Calculated properties

Compound  Space group  experimental value  Functional  Electronic density of states near the Fermi level (within about 0.2 eV) [states/eV per atom]  Spin polarization around the Fermi energy [%]  Largest local magnetic moment (spin contribution) [μ_B]
BiFeO₃  R3m  BiFeO3 (rhombohedrally distorted perovskite, R3c): ordered moment 4.11 μB (single crystal, for Fe)  TPSS  0.475  -49.75  3.950